First-principles data

Task: estimate the HSE result for beta-Cu₂HgI₄ (+3% strain along the [001] axis, no transverse cell relaxation).
Answer: calculated electronic band gap 1.91 eV
As measured, Cu2HgI4 (I-42m) has a band gap of 1.96 eV (film, optical measurement).